Task: estimate the LDA result for D022 TiAl3.
Answer: lattice constant a 3.781 Å, c-axis lattice parameter 8.491 Å, calculated density 3.525 g/cm3 and mean nearest-neighbour distance 2.673 Å
When it is measured, a = 3.83, c = 8.57 Å (D022) and the density is 3.4 g/cm³.

Task: estimate the PBEsol result for SrMn2As2 in P-3m1, #164 (spins ferromagnetic).
Answer: lattice constant a 3.948 Å, c-axis lattice parameter 7.262 Å, calculated density 5.884 g/cm3 and mean nearest-neighbour distance 2.504 Å

Task: estimate the PBEsol result for FeCoNiAl in P4mm, #99.
Answer: lattice constant a 2.866 Å, c-axis lattice parameter 5.514 Å, calculated density 7.348 g/cm3, mean nearest-neighbour distance 2.431 Å, shortest center-to-vertex distance in the Ni coordination polyhedron 2.457 Å and first-shell Ni bond distance (max.) 2.866 Å

Task: estimate the PBEsol result for LiYAgP2 in Pmmm (+2% uniaxial strain along [010]).
Answer: lattice constant a 3.835 Å, b-axis lattice constant 3.984 Å, c-axis lattice parameter 5.519 Å, calculated density 5.232 g/cm3, mean nearest-neighbour distance 2.502 Å and shortest center-to-vertex distance in the P coordination polyhedron 2.203 Å

Q: What does PBE+D3(BJ) give for AlBN2 in Amm2, #38?
A: The lattice constant a is 6.743 Å, the b-axis lattice constant is 2.759 Å, the c-axis lattice parameter is 14.99 Å, the calculated density is 2.350 g/cm3 and the mean nearest-neighbour distance is 1.560 Å.

Q: What does PBE give for Mo3C2P in R32, #155?
A: The lattice constant a is 5.279 Å, the c-axis lattice parameter is 8.843 Å, the calculated density is 8.003 g/cm3, the mean nearest-neighbour distance is 2.247 Å, the shortest center-to-vertex distance in the P coordination polyhedron is 2.335 Å and the first-shell P bond distance (max.) is 2.335 Å.

Q: What does PBE+D3(BJ) give for alpha-BeI2 in Ibam, #72?
A: The lattice constant a is 5.942 Å, the b-axis lattice constant is 11.27 Å, the c-axis lattice parameter is 5.977 Å, the calculated density is 4.361 g/cm3, the mean nearest-neighbour distance is 2.418 Å and the shortest center-to-vertex distance in the I coordination polyhedron is 2.418 Å.
In the lab, it shows a = 6.025, b = 11.316, c = 6.035 Å (diffraction, on the paper's own axes) and a density of 4.325 g/cm³ (orthorhombic, 298 K).

Task: estimate the PBE+U result for Cr5Fe3O14 in P31m.
Answer: lattice constant a 8.571 Å and c-axis lattice parameter 5.369 Å

Q: What does PBE give for Ba2Hf2O5S in I4/mmm, #139?
A: The lattice constant a is 5.954 Å, the c-axis lattice parameter is 9.267 Å, the calculated density is 7.518 g/cm3, the mean nearest-neighbour distance is 2.327 Å, the shortest center-to-vertex distance in the O coordination polyhedron is 2.113 Å and the first-shell O bond distance (max.) is 2.132 Å.

Task: estimate the PBEsol result for GeSi5N8 in R-3m (+1.5% biaxial strain in the (0001) plane).
Answer: lattice constant a 5.611 Å, c-axis lattice parameter 13.55 Å, calculated density 4.382 g/cm3, mean nearest-neighbour distance 1.835 Å, shortest center-to-vertex distance in the Si coordination polyhedron 1.800 Å and first-shell Si bond distance (max.) 1.927 Å

Q: What does PBE give for Dy5V3C in Cmcm?
A: The lattice constant a is 15.28 Å, the b-axis lattice constant is 8.774 Å and the c-axis lattice parameter is 6.353 Å.

Q: What does PBE give for Fe2CoNiB4 in Pm, #6 (+2% biaxial strain in the (001) plane)?
A: The lattice constant a is 4.052 Å, the b-axis lattice constant is 3.044 Å, the c-axis lattice parameter is 5.188 Å, the calculated density is 7.074 g/cm3, the mean nearest-neighbour distance is 1.968 Å and the shortest center-to-vertex distance in the Fe coordination polyhedron is 2.088 Å.

Task: estimate the PBEsol result for defect chalcopyrite CdAl2S4 in I-4, #82.
Answer: lattice constant a 5.516 Å, c-axis lattice parameter 10.17 Å, calculated density 3.163 g/cm3, mean nearest-neighbour distance 2.301 Å, shortest center-to-vertex distance in the Al coordination polyhedron 2.265 Å and first-shell Al bond distance (max.) 2.268 Å
Measurements on it find a = 5.564, c = 10.32 Å (defect chalcopyrite, 298 K) and a density of 3.062 g/cm³ (tetragonal, calculated from X-ray cell).

Q: What does r²SCAN give for rock-salt RbBr in Fm-3m (at 1 GPa)?
A: The lattice constant a is 6.788 Å, the calculated density is 3.512 g/cm3, the mean nearest-neighbour distance is 3.394 Å, the shortest center-to-vertex distance in the Br coordination polyhedron is 3.394 Å, the first-shell Br bond distance (max.) is 3.394 Å and the volumetric strain is -5.883 %.
When RbBr (Fm-3m) at ambient pressure is measured, a = 6.85 Å and the density is 3.35 g/cm³ (single crystal, 300 K).

Task: estimate the PBE result for a nanosheet of Y2C2IBr (-3% uniaxial strain in its plane, at right angles to a shortest lattice vector).
Answer: lattice constant a 3.852 Å, b-axis lattice constant 6.957 Å, mean nearest-neighbour distance 2.216 Å, thickness excluding van der Waals radii 6.919 Å, shortest center-to-vertex distance in the Br coordination polyhedron 2.896 Å and first-shell Br bond distance (max.) 3.044 Å

Q: What does r²SCAN give for AuAg2Bi2 in Cmce (+2.4% biaxial strain in the (100) plane)?
A: The lattice constant a is 10.49 Å, the b-axis lattice constant is 8.963 Å, the c-axis lattice parameter is 5.087 Å, the calculated density is 11.54 g/cm3, the mean nearest-neighbour distance is 2.930 Å and the shortest center-to-vertex distance in the Ag coordination polyhedron is 2.882 Å.

Task: estimate the PBE result for B2 CoAl in Pm-3m, #221.
Answer: lattice constant a 2.851 Å, calculated density 6.156 g/cm3, mean nearest-neighbour distance 2.469 Å, shortest center-to-vertex distance in the Co coordination polyhedron 2.469 Å and first-shell Co bond distance (max.) 2.469 Å
Measurements on CoAl (Pm-3m) find a = 2.855 Å (CsCl type) and a density of 6.04 g/cm³ (cubic, theoretical density).

Q: What does PBEsol give for Ni4InGaAl2 in Pmmm, #47?
A: The lattice constant a is 2.896 Å, the b-axis lattice constant is 5.864 Å, the c-axis lattice parameter is 5.925 Å, the calculated density is 7.810 g/cm3 and the mean nearest-neighbour distance is 2.486 Å.

Task: estimate the PBE result for FeCoB2 in P21/m (-0.8% biaxial strain in the (001) plane).
Answer: lattice constant a 3.928 Å, b-axis lattice constant 2.985 Å, c-axis lattice parameter 5.321 Å, calculated density 7.261 g/cm3, mean nearest-neighbour distance 1.951 Å and shortest center-to-vertex distance in the B coordination polyhedron 1.798 Å

Q: What does rev-vdW-DF2 give for NbW2MoSe8 in P3m1, #156 (at 4 GPa)?
A: The lattice constant a is 3.294 Å, the c-axis lattice parameter is 24.88 Å, the calculated density is 8.441 g/cm3, the mean nearest-neighbour distance is 2.543 Å and the ⟨d_NN⟩ (Se site, 3-fold coordination) is 2.543 Å.

Task: estimate the r²SCAN result for PbIn2ZrO6 in R32 (at 1.5 GPa).
Answer: lattice constant a 5.781 Å, c-axis lattice parameter 13.92 Å, calculated density 7.714 g/cm3, mean nearest-neighbour distance 2.087 Å, shortest center-to-vertex distance in the Pb coordination polyhedron 2.372 Å and first-shell Pb bond distance (max.) 2.372 Å

Q: What does PBE give for FeNiSb6 in C2/m, #12?
A: The lattice constant a is 12.92 Å, the b-axis lattice constant is 9.152 Å, the c-axis lattice parameter is 9.149 Å and the conventional-cell β is 134.9 degrees.

Task: estimate the PBE result for TiMn5Sn2 in Amm2, #38 (-1.5% biaxial strain in the (100) plane) (remark: doubtful).
Answer: lattice constant a 4.422 Å, b-axis lattice constant 5.639 Å, c-axis lattice parameter 9.181 Å, calculated density 8.123 g/cm3, mean nearest-neighbour distance 2.521 Å and shortest center-to-vertex distance in the Ti coordination polyhedron 2.457 Å

Task: estimate the rev-vdW-DF2 result for PbSn5O6 in P4mm (+3% biaxial strain in the (001) plane).
Answer: lattice constant a 3.987 Å, c-axis lattice parameter 14.29 Å, calculated density 6.557 g/cm3, mean nearest-neighbour distance 2.279 Å, shortest center-to-vertex distance in the Sn coordination polyhedron 2.266 Å and first-shell Sn bond distance (max.) 2.297 Å

Task: estimate the rev-vdW-DF2 result for CrSeTe in P3m1, #156.
Answer: lattice constant a 3.604 Å, c-axis lattice parameter 6.031 Å, calculated density 6.328 g/cm3, mean nearest-neighbour distance 2.545 Å, shortest center-to-vertex distance in the Te coordination polyhedron 2.718 Å and first-shell Te bond distance (max.) 2.718 Å

Q: What does PBE give for AgAuCu3Al5 in Cm, #8 (-1% biaxial strain in the (100) plane)?
A: The lattice constant a is 12.39 Å, the b-axis lattice constant is 4.142 Å, the c-axis lattice parameter is 7.285 Å, the calculated density is 6.785 g/cm3, the mean nearest-neighbour distance is 2.503 Å and the shortest center-to-vertex distance in the Al coordination polyhedron is 2.419 Å.

Q: What does PBE give for VO2(B) (-0.8% biaxial strain in the (001) plane)?
A: The lattice constant a is 11.90 Å, the b-axis lattice constant is 3.684 Å, the c-axis lattice parameter is 6.481 Å, the calculated density is 4.047 g/cm3, the mean nearest-neighbour distance is 1.804 Å and the shortest center-to-vertex distance in the O coordination polyhedron is 1.685 Å.
When VO2 (C2/m) is measured, a = 12.093, b = 3.702, c = 6.433 Å (on the paper's own axes). When unstrained VO2 (VO2(B), C2/m) is measured, the density is 4.05 g/cm³.

Q: What does PBEsol give for Li2MgMnPd4 in R-3m?
A: The lattice constant a is 4.279 Å, the c-axis lattice parameter is 21.00 Å, the calculated density is 7.760 g/cm3, the mean nearest-neighbour distance is 2.587 Å, the shortest center-to-vertex distance in the Mg coordination polyhedron is 2.634 Å and the first-shell Mg bond distance (max.) is 2.655 Å.

Task: estimate the PBEsol result for Sn2GeSiO8 in Cmmm, #65.
Answer: lattice constant a 6.362 Å, b-axis lattice constant 6.491 Å, c-axis lattice parameter 6.021 Å, calculated density 6.226 g/cm3, mean nearest-neighbour distance 1.865 Å and shortest center-to-vertex distance in the Si coordination polyhedron 1.787 Å

Task: estimate the PBE+D3(BJ) result for AlB7N6P2 in Pm, #6.
Answer: lattice constant a 4.332 Å, b-axis lattice constant 2.565 Å, c-axis lattice parameter 16.95 Å, calculated density 2.199 g/cm3, mean nearest-neighbour distance 1.593 Å and conventional-cell β 94.42 degrees

Task: estimate the PBEsol result for Ge5SiC2 in R3m, #160 (+2% biaxial strain in the (0001) plane).
Answer: lattice constant a 3.652 Å, c-axis lattice parameter 35.64 Å, calculated density 5.026 g/cm3, mean nearest-neighbour distance 2.132 Å, shortest center-to-vertex distance in the C coordination polyhedron 1.980 Å and first-shell C bond distance (max.) 2.188 Å

Task: estimate the r²SCAN result for Pb2Si in Imm2, #44.
Answer: lattice constant a 4.502 Å, b-axis lattice constant 13.66 Å, c-axis lattice parameter 6.546 Å, calculated density 7.300 g/cm3, mean nearest-neighbour distance 2.740 Å and shortest center-to-vertex distance in the Pb coordination polyhedron 2.689 Å